DFT results

Compound, Space group, Theory, Mean atomic volume [Å³/atom], measured
HfSi2, P6222, r2SCAN meta-GGA, 16, HfSi2 (Cmcm): volume = 16.23 Å³/atom (diffraction)